Formula & Symmetry & System & Theory & Remark & Result & measured \\
\hline
GeSiH₃(401) & C2/m, #12 & - & r2SCAN+rVV10 & - & surface energy 0.12 J m⁻² & - \\
ScTi₂B₄N & R3m, #160 & - & r2SCAN meta-GGA & - & mean atomic volume 9.2 Å^3/atom & - \\
Ni₆Si₂B(11-21) & P-62m, #189 & without spin polarization & r2SCAN meta-GGA & - & surface energy 2.09 J m⁻² & - \\
La2Be2GeO7 & P-421m & temperature: 300 & r2SCAN meta-GGA & - & c-axis lattice thermal conductivity at 300 K from the Boltzmann transport equation with r2SCAN 7.31 W/m·K & - \\
ZnIn(AsO₄)F₂ & Pna2₁, #33 & - & r2SCAN meta-GGA & - & phonon frequency ω of the strongest Raman-active mode with ω > 50 cm⁻¹ 831 cm⁻¹; absolute Raman efficiency of the dominant line at wavenumbers greater than 50 cm⁻¹ 132.7 10⁻⁹ per cm and steradian; total Raman scattering efficiency above 50 cm⁻¹ (excluding LO modes) 447.8 10⁻⁹ per cm and steradian; integrated intensity of the strongest Raman mode normalized to the total spectral area 30 %; highest Γ-point phonon frequency without LO–TO splitting 852 cm⁻¹ & - \\
Ti3Mo3Ga2 & R32 & - & r2SCAN meta-GGA & - & crystallographic density Dx 7.66 g cm⁻³; decomposition energy ΔEd (compound minus competing phases) 67 meV atom⁻¹; cohesive energy (E_coh) 4.87 eV/atom; DOS at EF 0.92 per eV per atom & - \\
HfZrCo₂Sb₂ & P-4m2, #115 & - & r2SCAN meta-GGA & - & bulk modulus B 149 GPa & - \\
Gd₂Fe₃Ni₇(013) & C2/m, #12 & - & r2SCAN meta-GGA & - & work function Φ 3.81 eV & - \\
In₂Pb₂Bi₂Te & R-3m, #166 & - & r2SCAN, for the best-conducting or the mean polarisation & above a zero of ε1 at 0.43 eV that is too damped to count & ħω_p of the lowest plasmon (most conductive polarisation or polarisation average) 13.18 eV & - \\
BeO & Fm-3m, #225 & - & r2SCAN+U & - & ΔHf -2.55 eV/atom & BeO (P63mc): formation enthalpy -609.4 kJ/mol (298 K, Kubaschewski thermochemical tables) \\
Pa3Tc2PdSn3 & P-62m & - & r2SCAN meta-GGA & - & Fermi velocity 1.84 10⁵ m/s & - \\
VGe & P213 & - & r2SCAN meta-GGA & - & bulk modulus B 168 GPa & - \\
MoAs₂Te₂ & P3m1, #156 & temperature: 300 & HSE06+D3 & without scattering by electrons & largest principal value of the lattice thermal conductivity tensor at 300 K (HSE06, phonon BTE) 15.81 W/m·K; κL,avg (300 K, isotopically pure, BTE, HSE06) 11.66 W/m·K; lattice contribution to the a-axis thermal conductivity at 300 K (HSE06 + BTE) 15.81 W/m·K; HSE06-BTE κl ∥ b at 300 K 15.81 W/m·K; κL,c (300 K, BTE, HSE06) 2.02 W/m·K & - \\
CdSn₃GeTe₂Se₃ & P3m1, #156 & - & r2SCANh & - & ΔHf -0.35 eV/atom & - \\
Na2Ta3S6 & P-62m & - & r2SCAN meta-GGA & - & ΔHf -1.38 eV/atom & - \\
GeTe₂(100) & I4₁/acd, #142 & - & r2SCAN meta-GGA & perhaps lowered by a distortion & surface energy 0.18 J m⁻² & - \\
RbSnBi(0001) & P6₃mc, #186 & - & r2SCAN meta-GGA & may be polar & surface energy 0.55 J m⁻² & - \\
In₂TeO₆(10-12) & P312, #149 & - & r2SCAN meta-GGA & may be polar & surface energy 1.25 J m⁻² & - \\
Tm2O3 & R-3c & - & r2SCAN meta-GGA & - & crystallographic density Dx 9.35 g cm⁻³; decomposition energy ΔEd (compound minus competing phases) 48 meV atom⁻¹ & Tm2O3 (Ia-3): density 8.9 g/cm³ \\
Na₂Cd₃Si₃O₁₀ & C2/c, #15 & - & r2SCAN meta-GGA & - & crystallographic density Dx 4.50 g cm⁻³; decomposition energy ΔEd (compound minus competing phases) -11 meV atom⁻¹; cohesive energy (E_coh) 4.98 eV/atom & - \\
Nb₃Sb₂Te₅(211) & I-43m, #217 & - & r2SCAN+rVV10 & may be polar & surface energy 1.10 J m⁻² & - \\
Hg₂SnS₂Br₂ & P2₁/c, #14 & - & r2SCAN+rVV10 & - & ΔHf -0.50 eV/atom & - \\
Sr₃LaBi₃ & C2, #5 & - & r2SCAN+rVV10 & - & calculated Eg 0.80 eV & - \\
TiSi39C40 & Pm & wavelength: 355, thickness: 2000, diameter: 80, bias: 5, gap: HSE06, bands: semilocal, shift: 0.33 & HSE06, with a shift set by hand & with an input set by hand & calculated absorber energy bandgap (Eg) in the photodiode 2.68 eV & - \\
Cu₂Si₂As₃P & P2₁/m, #11 & - & r2SCAN meta-GGA & - & crystallographic density Dx 4.51 g cm⁻³; decomposition energy ΔEd (compound minus competing phases) 122 meV atom⁻¹; cohesive energy (E_coh) 3.65 eV/atom; DOS at EF 0.11 per eV per atom & - \\
Hf₅Si₃ & I4/mcm, #140 & - & DFT (PBEsol) & - & rigidity modulus 87 GPa; elastic modulus 217 GPa & - \\
MgPd₂Ag(110) & I4/mmm, #139 & - & r2SCAN meta-GGA & - & surface energy 1.41 J m⁻² & - \\
NiTe₂O₅ & Pnma, #62 & - & r2SCAN+U & - & crystallographic density Dx 5.68 g cm⁻³; decomposition energy ΔEd (compound minus competing phases) 8 meV atom⁻¹ & density 5.71 g/cm³ (single crystal) \\
K₄LiAlO₄ & Pbca, #61 & - & r2SCAN meta-GGA & - & crystallographic density Dx 2.58 g cm⁻³; decomposition energy ΔEd (compound minus competing phases) 48 meV atom⁻¹; cohesive energy (E_coh) 3.95 eV/atom & - \\
Cu₅Co₃GaAlO₁₀ & R3m, #160 & - & r2SCAN+U & - & mean atomic volume 10.1 Å^3/atom & - \\
NaSi2 & P-3m1 & - & optB86b-vdW & - & ΔHf 0.06 eV/atom & - \\
Y₃GeSe₂ & Immm, #71 & - & r2SCAN+rVV10 & - & ΔHf -1.84 eV/atom & - \\